RPA@r2SCAN gives GeSi3C4 in P-4m2 a formation energy per atom of -0.19 eV per atom. RPA@r2SCAN predicts that SnKH in P21/m has a formation energy per atom of -0.23 eV per atom. r2SCAN gives ScAlO3 (scandium aluminate) in P21/m a formation energy per atom of -3.60 eV per atom. BEEF-vdW predicts that SnHfScN in P-6m2 has a formation energy per atom of -1.13 eV per atom. PBEsol gives palmierite (PbK2S2O8) a formation energy per atom of -1.78 eV per atom. r2SCAN gives Mo2AsP in Imm2 a formation energy per atom of -0.45 eV per atom. SCAN+rVV10 predicts that Cs2ScO6Cl in Fm-3m has a formation energy per atom of -0.87 eV per atom. r2SCAN+D3(BJ) predicts that SbP3S2Se4 in Cm has a formation energy per atom of -0.08 eV per atom. optPBE-vdW predicts that Al3GaAs2PSb in Cm has a formation energy per atom of -0.43 eV per atom. r2SCAN gives Sc3Rh3Ge2Si in P-62m a formation energy per atom of -1.14 eV per atom. PBEsol predicts that GaB4As3PSb in P1 has a formation energy per atom of 0.00 eV per atom. PBEsol gives Cs3HF2 in P-3m1 a formation energy per atom of -1.84 eV per atom. PBEsol gives ZnMg4SSe4 in R3m a formation energy per atom of -1.13 eV per atom. LDA gives K6O2Te in P-31m a formation energy per atom of -1.20 eV per atom. vdW-DF3-opt2 predicts that TlAgTe in P-6m2 (remark: doubtful: it includes the strain energy of another functional's geometry) has a formation energy per atom of -0.14 eV per atom. Measurements on TlAgTe (Pnma) find a formation enthalpy of -64 kJ/mol, or -0.22 eV per atom (at 298 K, by electromotive force measurements). PBEsol predicts that GaSc3Ca2Te8 in Pm has a formation energy per atom of -1.01 eV per atom. r2SCAN gives Pd2Nb3 in I4/mmm a formation energy per atom of -0.27 eV per atom. BEEF-vdW predicts that NiWB in Cmcm (remark: doubtful: it includes the strain energy of another functional's geometry) has a formation energy per atom of -0.28 eV per atom. r2SCAN gives CdHg4SSe4 in Imm2 a formation energy per atom of -0.34 eV per atom. MACE-MPA-0 (machine-learned potential) gives YLu3O8 in Cm a formation energy per atom of -3.19 eV per atom. rev-vdW-DF2 gives NbMgSb in P4/nmm a formation energy per atom of -0.26 eV per atom. PBEsol+SOC predicts that Cu2HgSiSe2S2 in Fmm2 (remark: doubtful: it includes the strain energy of another functional's geometry) has a formation energy per atom of -0.35 eV per atom. LAK predicts that SiGe in P-3m1 has a formation energy per atom of 0.05 eV per atom. HSE06 predicts that Sn2AsTe in R-3m has a formation energy per atom of -0.11 eV per atom. r2SCAN predicts that Hg2MgSeTe2 in P3m1 has a formation energy per atom of -0.49 eV per atom. PET-MAD-S 1.6 (machine-learned potential) predicts that ZnSrBa2 in P4/mmm has a formation energy per atom of -0.10 eV per atom. RPA@PBEsol predicts that Mo2Co2PtNi in P4/mmm (remark: doubtful: it includes the strain energy of another functional's geometry) has a formation energy per atom of 0.14 eV per atom. PBEsol+D3(BJ) gives NaNCO in Cmcm (remark: doubtful: it includes the strain energy of another functional's geometry) a formation energy per atom of -0.21 eV per atom. LDA gives Pd2InAl in P63/mmc a formation energy per atom of -0.69 eV per atom. PBEsol gives Cs2KYCl6 in Fm-3m a formation energy per atom of -2.22 eV per atom. PBEsol predicts that Pt3Si in I4/mcm has a formation energy per atom of -0.53 eV per atom. Experiment gives Pt3Si (phase not stated) a formation enthalpy of -0.546 eV/atom (298 K). PBEsol predicts that VRh in Cmcm has a formation energy per atom of -0.39 eV per atom.